Compound	Symmetry	experiment	Theory	Theoretical E_g [eV]
CsHgBr3	P3121	CsHgBr3 (trigonal noncentrosymmetric, P32): band gap 3.0 eV (powder, UV-vis diffuse reflectance)	hybrid DFT (HSE06)	2.1